DFT results

[GGA-PBEsol] Rh2AlSc (space group P4/mmm): mean atomic volume = 14.6 Å3/atom
[DFT-LDA] Ta (space group Im-3m): mean atomic volume = 17.2 Å3/atom; vs measured: volume = 18.01 Å³/atom (diffraction)
[GGA-PBE] ordered Rb0.75K0.25Cl (space group Pm-3m): mean atomic volume = 36.6 Å3/atom
[GGA-PBEsol] c-BP, P = 5 GPa: mean atomic volume = 11.2 Å3/atom; vs measured: BP (F-43m) at ambient pressure: volume = 11.77 Å³/atom (diffraction)
[DFT-LDA] NbRuCN (space group R3m): mean atomic volume = 10.3 Å3/atom
[PET-OMat-S (machine-learned potential)] HfTi2C2N (space group I4mm): mean atomic volume = 10.9 Å3/atom
[PET-OMat-S (machine-learned potential)] ilmenite SnCdO3: mean atomic volume = 13.6 Å3/atom
[GGA-PBEsol] GaBP2 (space group P3m1), P = 6 GPa: mean atomic volume = 14.8 Å3/atom
[PET-OMAD-S+D3(BJ) (machine-learned potential)] beta-cristobalite SiO2 (space group I-42d), ε_[001] = -2%, uniaxial: mean atomic volume = 14.4 Å3/atom; vs measured: unstrained SiO2 (P3221): volume = 12.55 Å³/atom (diffraction)
[AM05] WGe (space group P-6m2): mean atomic volume = 15.6 Å3/atom
[r²SCAN] cubic Li3Sb, P = 4.5 GPa: mean atomic volume = 15.6 Å3/atom; vs measured: Li3Sb (Fm-3m) at ambient pressure: volume = 17.75 Å³/atom (diffraction)
[GGA-PBEsol] anti-CdI2-type Ta2C, ε_[0001] = +1%, uniaxial: mean atomic volume = 13.7 Å3/atom; vs measured: unstrained Ta2C (P-3m1): volume = 13.77 Å³/atom (293 K, diffraction)
[PBE+D3(BJ)] rock-salt CdO: mean atomic volume = 13.4 Å3/atom; vs measured: volume = 12.94 Å³/atom (diffraction)
[PET-OMAD-S (machine-learned potential)] NaCl-type NaI: mean atomic volume = 32.9 Å3/atom; vs measured: volume = 33.90 Å³/atom (diffraction)
[GGA-PBE] AlB2-type TaB2 (space group P6/mmm): mean atomic volume = 9.1 Å3/atom; vs measured: volume = 8.93 Å³/atom (diffraction)
[GGA-PBE] VTaN2 (space group P-6m2): mean atomic volume = 9.9 Å3/atom
[GGA-PBEsol] D022 Al3Ti (space group I4/mmm), +0.75% (001) biaxial strain: mean atomic volume = 15.8 Å3/atom
[GGA-PBE] B2 ScRu (space group Pm-3m): mean atomic volume = 16.6 Å3/atom; vs measured: volume = 16.43 Å³/atom (diffraction)
[SevenNet-l3i5 (machine-learned potential)] ordered Ga0.5Al0.5Sb (space group C222): mean atomic volume = 24.0 Å3/atom
[PET-OMAD-S (machine-learned potential)] TlSbTe2 (space group R-3m): mean atomic volume = 32.2 Å3/atom; vs measured: volume = 32.93 Å³/atom (diffraction)
[DFT-LDA] AuBaAs (space group P-6m2): mean atomic volume = 26.1 Å3/atom
[GGA-PBEsol] AlB2-type TiB2 (space group P6/mmm): mean atomic volume = 8.4 Å3/atom; vs measured: volume = 8.59 Å³/atom (diffraction)
[GGA-PBEsol] rock-salt TiC (space group Fm-3m): mean atomic volume = 9.9 Å3/atom; vs measured: volume = 10.13 Å³/atom (diffraction)
[PET-OMAD-S (machine-learned potential)] GaYN2 (space group P-4m2): mean atomic volume = 14.4 Å3/atom
[PET-MAD-S 1.6 (machine-learned potential)] ordered Ga0.5Al0.5N (space group R3m), P = 4.5 GPa: mean atomic volume = 10.7 Å3/atom
[DFT-LDA] Al2GaP2Sb (space group P3m1), ε_[0001] = +3%, uniaxial: mean atomic volume = 22.9 Å3/atom
[GGA-PBEsol] C15 Mo2Zr (space group Fd-3m), +2.4% (001) biaxial strain: mean atomic volume = 18.1 Å3/atom; vs measured: unstrained Mo2Zr (Fd-3m): volume = 18.15 Å³/atom (diffraction)
[MACE-MPA-0 (machine-learned potential)] C54 TiSi2, +1% (001) biaxial strain: mean atomic volume = 14.2 Å3/atom; vs measured: unstrained TiSi2 (Fddd): volume = 14.14 Å³/atom (diffraction)
[GGA-PBEsol] AlTi2N MAX phase, -0.5% (0001) biaxial strain: mean atomic volume = 12.8 Å3/atom
[GGA-PBE] wurtzite ZnO, -1% (0001) biaxial strain: mean atomic volume = 12.3 Å3/atom; vs measured: unstrained ZnO (P63mc): volume = 11.90 Å³/atom (298 K, diffraction)
[GFN1-xTB (tight binding)] zinc-blende BAs: mean atomic volume = 13.1 Å3/atom; vs measured: volume = 13.63 Å³/atom (diffraction)
[GGA-PBEsol] ordered Hf0.5Ti0.5Ge (space group P4/mmm): mean atomic volume = 18.2 Å3/atom